rhombohedral graphitic tricarbon tetranitride by an independent-particle absorption spectrum (r2SCAN+rVV10, shifted to HSE06's gap) -> birefringence Δn at 589 nm 0.769, real refractive index (589 nm) 2.19, calculated absorption onset relative to the band gap 0.55 eV
SrAuGe (P-6m2) by DFT-r2SCAN -> ΔH_f -0.7 eV atom⁻¹
AgAsSe2 (R-3m) by DFT-HSE06 -> calculated direct band gap 1.18 eV, crystal density 6.59 g/cc, E_hull (compound itself excluded from the hull) 105 meV atom⁻¹ [experiment: AgAsSe2 (rocksalt (B1), Fm-3m): band gap = 0.9 eV]
CuBeScS3 (R3m) by DFT-HSE06 -> calculated direct band gap 2.64 eV
YZr2As3 (P-3m1) by r2SCAN+rVV10 -> ΔH_f -1.5 eV atom⁻¹
Rb2Li2HfSe4 (C222) by DFT-r2SCAN -> ΔH_f -1.5 eV atom⁻¹
Ba2OTe (P4/nmm) by r2SCAN, of the electrons alone, at long wavelengths -> refractive index 2.200, n_max − n_min 0.074
La4PdTl12 (P4/mmm) by DFT-r2SCAN -> total magnetic moment per atom 0.0 μB/atom
Sn3Mo4Te8Cl6 (P312) by r2SCAN+rVV10 with independent particles and HSE06's gap, at long wavelengths -> static birefringence Δn (IPA) 0.659, index of refraction n(λ → ∞) at the independent-particle level 3.07
CaAc2Te7 (Pmmn) by r2SCAN+rVV10 -> total magnetic moment per atom 0.0 μB/atom
PtWN2 (P-6m2) by DFT-r2SCAN -> total magnetic moment per atom 0.0 μB/atom
K2ZrO3 (Cmcm) by DFT-r2SCAN -> ΔH_f -2.7 eV atom⁻¹
potassium bisulfide (P2_1/m) by rev-vdW-DF2 -> total magnetic moment per atom 0.0 μB/atom
Li6NBr2F (Fm-3m) by r2SCAN+D4 -> ΔH_f -1.4 eV atom⁻¹
indium orthovanadate (I4_1/amd) by DFT-PBEsol -> cell volume per atom 12 Å^3/atom [experiment: InVO4 (Cmcm): volume = 13.53 Å³/atom (diffraction)]
NaAuSe (Pmma) by DFT-HSE06 -> calculated bandgap energy 2.1 eV
TaO2 (P-421m) by r2SCAN+rVV10 -> cell volume per atom 12 Å^3/atom [experiment: TaO2 (I41/a): volume = 11.31 Å³/atom (diffraction)]
lithium monophosphide (P3_221), gap: HSE06, wavelength: 589, thickness: 500 by r2SCAN+D4 with independent particles and HSE06's gap, where absorption reaches 1 per μm (remark: by direct transitions alone, 0.56 eV above the indirect gap) -> photon energy at α = 1 × 10⁴ cm⁻¹ 1.18 eV
ordered Ga0.75Al0.25 (Cm) by r2SCAN+rVV10 -> crystal density 5.14 g/cc, E_hull (compound itself excluded from the hull) 32 meV atom⁻¹, cohesive energy E_c 3.18 eV atom⁻¹, DOS(E_F) 0.13 per eV per atom
Bi2CrS4Cl (C2/m) by DFT-HSE06 -> calculated direct band gap 2.03 eV
CaMgSn2O6 (R-3) by DFT-HSE06 -> calculated direct band gap 4.67 eV
Rb2Po2O5 (I-4m2) by r2SCAN+rVV10 -> ΔH_f -1.3 eV atom⁻¹
calcite-type aluminium orthoborate by DFT-HSE06 -> calculated direct band gap 8.05 eV
tantalum disulphide (C2/m) by r2SCAN+rVV10 -> ΔH_f -1.2 eV atom⁻¹ [experiment: TaS2 (phase not stated): formation enthalpy = -1.22 eV/atom (298 K)]
NaSrCu2P2 (P-3m1) by DFT-r2SCAN -> total magnetic moment per atom 0.0 μB/atom
SnICl (Pnma) by r2SCAN+rVV10 with independent particles and HSE06's gap -> ion-clamped dielectric constant within the independent-particle approximation (IPA) 6.20, V_d 9.4, spread in the absorption edge across light polarizations 0.18 eV, theoretical maximum solar cell efficiency for a film 500 nm thick 2.9 %, α(589 nm) 0.00 per μm
NH4InBr2 (Pmm2) by r2SCAN+rVV10 -> crystal density 3.84 g/cc, cohesive energy E_c 3.09 eV atom⁻¹
La4Rh3 (I-43d) by a learned potential, Reuss's bound at 300 K, on a structure that the potential relaxed and DFT didn't -> MLIP-predicted bulk modulus (Reuss average) at room temperature 67.1 GPa
Zr6CuBi2 (P-62m) by DFT-PBEsol -> electrical resistivity due to phonon scattering at room temperature along the least resistive direction 32.47 μΩ·cm, ratio of the largest to the smallest principal resistivity 4.11, Ziman resistivity ρ_e-ph at T = 77 K 11.16 μΩ·cm, relative temperature coefficient of the electron-phonon resistivity, d(ln ρ)/dT, at room temperature 0.36 % per K, Drude relaxation time at room temperature 9.9 fs, ħω_p (PBEsol) 2.75 eV
Sr3Ag2O4Cl2 (I4/mmm) by DFT-r2SCAN -> total magnetic moment per atom 0.0 μB/atom
Li3LaSbAs (P2/m) by DFT-r2SCAN -> ΔH_f -1.1 eV atom⁻¹
CrTh2N3 (Immm) by DFT-r2SCAN -> largest local moment 2.22 μ_B, saturation magnetization 0.00 T, absolute DOS spin polarization at E_F 0.0 %, ferromagnetic stabilization energy relative to the lowest competing magnetic order -269 meV per magnetic atom